- KRbLaYTe4 in P2/m, No. 10: HSE06 calculated energy gap 2.13 eV
- SnCl2 in C2/m, +2.4% biaxial strain in the (100) plane: TASK calculated energy gap 3.09 eV; vs observed: unstrained SnCl2 (Pnma): band gap = 3.9 eV (300 K, diffuse reflectance)